According to MS0, tetragonal AgGaMn$_{2}$Te$_{4}$ (space group I$\bar{4}$2m) has a computed bandgap energy of 1.4 eV.
According to rev-vdW-DF2, orthorhombic MgP$_{2}$Sr$_{2}$ (space group Cmc2$_{1}$) has a computed bandgap energy of 1.4 eV.
According to GGA-PBEsol, monoclinic AsMg$_{2}$P$_{3}$Sn$_{2}$ (space group C2) (remark: doubtful) has a one-third of the trace of the high-frequency dielectric tensor of 10.00 and a directionally averaged long-wavelength refractive index of 3.163.
At the r²SCAN level, trigonal As$_{2}$Cd$_{2}$Sr (space group P$\bar{3}$m1) shows a lowest optical phonon frequency at Γ (imaginary shown as negative) of 61.19 cm⁻¹.
According to optB88-vdW, IrPt3Rh4 (space group R-3m) (at 1.5 GPa) has an atomic volume of 15 A^3/atom.
According to SevenNet-l3i5 (machine-learned potential), tetragonal Al$_{3}$GdSn (space group I4mm) (using the GdGaAl$_{3}$ cell parameters) has a lowest optical phonon frequency at Γ (imaginary shown as negative) of -52.53 cm⁻¹.
At the HSE06+D3(BJ) level, ZrSHCl (space group R3m) (+1.2% uniaxial strain along [1-100]) (remark: without LO-TO splitting) shows a top zone-centre optical mode of 1419 cm⁻¹.
According to HSE06+D3(BJ), triclinic Br$_{4}$ClILu$_{2}$ (space group P1) (using the In$_{2}$IClBr$_{4}$ cell parameters) has a computed lowest direct bandgap of 4.230 eV.
At the r²SCAN level, monoclinic Fe$_{2}$MnPt$_{3}$ (space group P2/m) (remark: not the ground state) shows a formation energy of -0.4 eV/atom.
At the PET-OMAD-S (machine-learned potential) level, cubic IrLiSnZr (space group F$\bar{4}$3m) (remark: without LO-TO splitting) shows a top zone-centre optical mode of 368 cm⁻¹.
At the mBEEF level, monoclinic GeInSr (space group C2/m) shows a DOS within ~0.2 eV of E$_{F}$ of 0.198 states/eV per atom.
According to r2SCAN+D3(BJ)-ATM, monoclinic InO$_{4}$Rb$_{2}$Tl (space group P2/m) has a lowest optical phonon frequency at Γ (imaginary shown as negative) of 75.25 cm⁻¹, a one-third of the trace of the high-frequency dielectric tensor of 4.196 and a directionally averaged long-wavelength refractive index of 2.049.
At the HSE level, Sr2ZnGa3Al4 (space group P-4m2) (on the lattice of La2ZnGa3Al4) shows a DOS within ~0.2 eV of E$_{F}$ of 0.157 states/eV per atom.
According to GGA-PBEsol, hexagonal FH$_{4}$N has an atomic volume of 10 A^3/atom. Experimentally, FH4N (P63mc) has a volume of 10.17 Å³/atom (diffraction).
According to SCAN+rVV10, tetragonal Pb$_{3}$S$_{2}$Se (space group I4/mmm) has a formation energy of -0.6 eV/atom.
At the LDA level, tetragonal Cu$_{4}$LaZn$_{2}$ (space group I4/mmm) shows a formation energy of -0.2 eV/atom.